Simulation summary

Ge3KNbO9 in P-6c2, no. 188, compare: mixture / RPBE against the same mixture / RPBE energy relative to the mixture of competing phases -108 meV per atom
P2V4Y in P4_2/mnm, no. 136 / r2SCAN (remark: the magnetic order is undecided) / magnetic moment 0.00 Bohr magnetons per atom
K2O12Sr2W3 in C222, no. 21 / r2SCAN / crystal density 4.45 g/cm³ / decomposition energy ΔEd (compound minus competing phases) 82 meV per atom / E_coh 5.95 eV per atom
SSn in P4/nmm, no. 129 / rev-vdW-DF2 / E_form -0.41 eV per atom; vs lab value: SSn (Pnma): formation enthalpy -100 kJ/mol, or -0.518 eV/atom (298 K)
Be2BiF7 in C2/m, no. 12 / r2SCAN / volume per atom 14.9 Å^3/atom
Cs2Se3Sn in C2/m, no. 12 / PBE / volume per atom 43.0 Å^3/atom; vs lab value: volume 41.20 Å³/atom (diffraction)
Mn5Pd14 in C2/m, no. 12 / PBE / volume per atom 15.6 Å^3/atom
chalcopyrite AlAs2Ga in I-42d, no. 122 / HSE06 / computed Eg (direct) 2.09 eV / crystal density 4.46 g/cm³ / decomposition energy ΔEd (compound minus competing phases) 3 meV per atom